First-principles data

Q: What does PBE give for cubic double perovskite MoFeBa2O6?
A: The ρ_calc is 6.421 g/cm^3, the mean NN distance is 2.160 Å, the a-axis length is 8.145 Å and the average distance from the Fe site to its 6 nearest neighbors is 2.112 Å.
In the lab, it shows a = 8.06 Å (double perovskite).

Q: What does PBE give for TiSi2 in Fm-3m?
A: The ρ_calc is 3.280 g/cm^3, the mean NN distance is 2.576 Å, the a-axis length is 5.950 Å and the average distance from the Ti site to its 8 nearest neighbors is 2.576 Å.
In experiments on TiSi2 (C54, Fddd), the density is 4.04 g/cm³.

Q: What does PBEsol give for Pb2SeTe in R-3m?
A: The ρ_calc is 8.369 g/cm^3, the mean NN distance is 3.102 Å, the a-axis length is 4.433 Å, the c is 21.71 Å and the average distance from the Pb site to its 6 nearest neighbors is 3.136 Å.

Task: estimate the PBEsol result for Fe2LuLaO6 in R32.
Answer: ρ_calc 8.061 g/cm^3, mean NN distance 1.999 Å, a-axis length 5.392 Å, c 12.80 Å and average distance from the Fe site to its 6 nearest neighbors 1.933 Å

Q: What does PBEsol give for PtCuAl2 in P3m1?
A: The ρ_calc is 8.971 g/cm^3, the mean NN distance is 2.532 Å, the a-axis length is 2.852 Å, the c is 8.212 Å and the average distance from the Pt site to its 12 nearest neighbors is 2.732 Å.

Q: What does PBE give for CuCo in P-3m1?
A: The ρ_calc is 8.906 g/cm^3, the mean NN distance is 2.466 Å, the a-axis length is 2.515 Å and the c is 16.67 Å.

Task: estimate the PBE result for WPbO4 in I4_1/amd.
Answer: ρ_calc 7.012 g/cm^3, mean NN distance 1.927 Å, a-axis length 7.853 Å, c 6.990 Å and average distance from the Pb site to its 8 nearest neighbors 2.688 Å
In the lab, WPbO4 (tetragonal, I41/a) shows a density of 8.23 g/cm³.

Q: What does PBE give for SnCoMn2 in F-43m?
A: The ρ_calc is 8.293 g/cm^3, the mean NN distance is 2.654 Å, the a-axis length is 6.129 Å and the average distance from the Sn site to its 8 nearest neighbors is 2.654 Å.
Measurements on it find a = 6.059 Å (polycrystal, powder XRD).

Task: estimate the PBE result for MoHfN2 in P4/nmm.
Answer: ρ_calc 11.51 g/cm^3, mean NN distance 2.195 Å, a-axis length 3.103 Å, c 9.069 Å and average distance from the Mo site to its 6 nearest neighbors 2.218 Å

Task: estimate the PBE result for Al5AuS8 in F-43m.
Answer: ρ_calc 3.703 g/cm^3, mean NN distance 2.363 Å, a-axis length 10.18 Å and average distance from the Au site to its 4 nearest neighbors 2.415 Å

Task: estimate the PBE+D3(BJ) result for PVC2 in P6_3mc.
Answer: ρ_calc 4.279 g/cm^3, mean NN distance 1.828 Å, a-axis length 2.932 Å, c 11.04 Å and average distance from the P site to its 3 nearest neighbors 1.806 Å

Q: What does PBE give for AlGaP2 in P3m1?
A: The ρ_calc is 3.157 g/cm^3, the mean NN distance is 2.381 Å, the a-axis length is 3.884 Å, the c is 6.389 Å and the average distance from the Al site to its 4 nearest neighbors is 2.381 Å.

Q: What does PBEsol give for MnRh2Lu in Fm-3m?
A: The ρ_calc is 11.51 g/cm^3, the mean NN distance is 2.733 Å, the a-axis length is 6.311 Å and the average distance from the Lu site to its 8 nearest neighbors is 2.733 Å.

Q: What does PBE give for AlPt in P4/mmm?
A: The ρ_calc is 12.49 g/cm^3, the mean NN distance is 2.686 Å, the a-axis length is 3.224 Å, the c is 2.840 Å and the average distance from the Al site to its 10 nearest neighbors is 2.717 Å.
Experiment gives AlPt (P213) a density of 12.8 g/cm³ (X-ray).

Q: What does PBEsol give for MgBaS2 in R-3m?
A: The ρ_calc is 3.888 g/cm^3, the mean NN distance is 2.808 Å, the a-axis length is 4.079 Å, the c is 20.07 Å and the average distance from the Ba site to its 6 nearest neighbors is 3.086 Å.

Q: What does PBEsol give for K6Cl5Br in Cmmm?
A: The ρ_calc is 2.563 g/cm^3, the mean NN distance is 3.232 Å, the a-axis length is 7.517 Å, the b is 22.55 Å, the c is 3.759 Å and the d_avg (K site to first-shell neighbours) is 3.425 Å.